Crystal	Space group	System	Functional	Remark	Result	measured
YSc3In3N7	R3m	-	LDA	-	average volume per atom 12 Å³ per atom	-
Ru2Co2Ni	R3m	-	LDA	-	net magnetization 0.7 Bohr magnetons per atom	-
MgHgZnTe3	Pm	-	r²SCAN+SOC	doubtful: it includes the strain energy of another functional's geometry	energy relative to the P3m1 ordering with 33% unlike pairs 1.219 meV/atom	-
HfPtSi	F-43m	-	LDA	without LO-TO splitting	maximum zone-center phonon frequency (no LO-TO splitting) 271 cm^-1	-
Sc4InBN6	P3m1	-	HSE03	-	calculated band-gap energy 1.5 eV	-
CrO	P4_2/mmc	biaxially strained by -0.8% in the (001) plane	SCAN	-	effective mass of electrons 0.84 m_0	-
NiV2O6	P-1	-	vdW-DF-C09	-	net magnetization 0.2 Bohr magnetons per atom	-
RuTiCl6	-	2D sheet	RPBE	-	IP 5.8 eV	-
Ba2AlNbO6	P4/mmm	-	r²SCAN	-	heat of formation -3.1 eV per atom	-
K3MgNi2F9	P4/mmm	-	PBE+U	-	average volume per atom 13 Å³ per atom	-
WSeTe	P6_3mc	biaxially strained by -1.5% in the (0001) plane	r²SCAN+D3(BJ)	-	ΔE vs. the undeformed cell 6.500 meV/atom; average of the two in-plane principal stresses (tension taken as positive) -3.120 GPa	-
BaCaZr2O6	I-42m	cell parameters taken from SrCaZr2O6	PBEsol	-	effective mass of electrons 1.02 m_0	-
w-BN	P63mc	-0.75% biaxial strain in the (0001) plane	GW (G0W0 from PBE)	-	calculated band-gap energy 6.7 eV	unstrained BN (hexagonal, P63/mmc): band gap 5.95 eV
LaCuSTe	P2_1/c	biaxially strained by +0.75% in the (010) plane	HSEsol	-	calculated band-gap energy 1.0 eV	-
Zn3Bi2	Pn-3m	-	MACE-MPA-0 (machine-learned potential)	-	average volume per atom 28 Å³ per atom	-
CuAl2O4 spinel	-	cell parameters taken from CuGa2O4	HSE06	-	maximum local spin moment 0.632 Bohr magnetons	-
CdCuO2	R3m	-0.5% strain applied along the [0001] axis	SCAN	-	electronic DOS in a window of about ±0.2 eV centered on the Fermi energy 0.488 states/eV per atom; ⟨v_F⟩ 1.755 10⁵ m/s; spin polarisation in the vicinity of the Fermi level -94.49 %; maximum local spin moment 0.641 Bohr magnetons	-
Cu	-	-	PBE	-	average volume per atom 12 Å³ per atom	volume 11.81 Å³/atom (diffraction)
AgCu3Al	R3m	-	LAK	-	electronic DOS in a window of about ±0.2 eV centered on the Fermi energy 0.281 states/eV per atom	-
CdBr2	-	2D sheet	PBE+SOC	-	calculated band-gap energy 3.1 eV	-
ZrVC2	R-3m	cell parameters taken from TiVC2	WC	-	electronic DOS in a window of about ±0.2 eV centered on the Fermi energy 0.356 states/eV per atom; ⟨v_F⟩ 4.692 10⁵ m/s	-
PbZnS2	P3m1	-	LDA	-	calculated band-gap energy 0.7 eV	-
SrTbMn4O7	Cc	-	PBE+U	-	heat of formation -2.5 eV per atom	-
MnFeCo2	P2/m	-	PBEsol	-	average volume per atom 11 Å³ per atom	-
Y3AlO6	R3	-	LDA	doubtful	harmonic mean of the directional hole effective masses 2.117 m_0	-
SnPb3S4	Cmmm	under an applied pressure of 6 GPa	PBEsol	-	lowest optical-branch frequency at the BZ center (negative for an imaginary mode) 41.56 cm^-1	-
NbC	P-6m2	-	PET-OMAD-S (machine-learned potential)	-	bulk modulus 261 GPa	NbC (Fm-3m): bulk modulus 307 GPa (initial value from lattice parameter compression, shock-based marker pressure scale, high-pressure X-ray diffraction)
WCu	P4/mmm	-	WC+SOC	-	electronic DOS in a window of about ±0.2 eV centered on the Fermi energy 0.808 states/eV per atom; ⟨v_F⟩ 4.752 10⁵ m/s	-
ε-FeSi	-	-0.8% strain applied along the [111] axis	HSE03	doubtful: the step to a band edge, which was taken from another method's bands, may not hold here	calculated E_g^dir 1.287 eV	unstrained FeSi (P213): smallest direct gap 0.08 eV (single crystal, 4.2 K, infrared reflectivity and THz spectroscopy)
NbWMo6	Pmmm	-	PBE	-	average volume per atom 16 Å³ per atom	-
Mg2FeV2O8	Cmce	-	PBE+U	-	net magnetization 0.3 Bohr magnetons per atom	-
AuIn	P4/mmm	initially P4/mmm	r²SCAN+rVV10	-	electronic DOS in a window of about ±0.2 eV centered on the Fermi energy 0.263 states/eV per atom; ⟨v_F⟩ 13.03 10⁵ m/s; elastic tensor component C11 103.0 GPa; elastic tensor component C12 81.89 GPa; elastic tensor component C13 79.48 GPa; elastic tensor component C33 174.9 GPa	-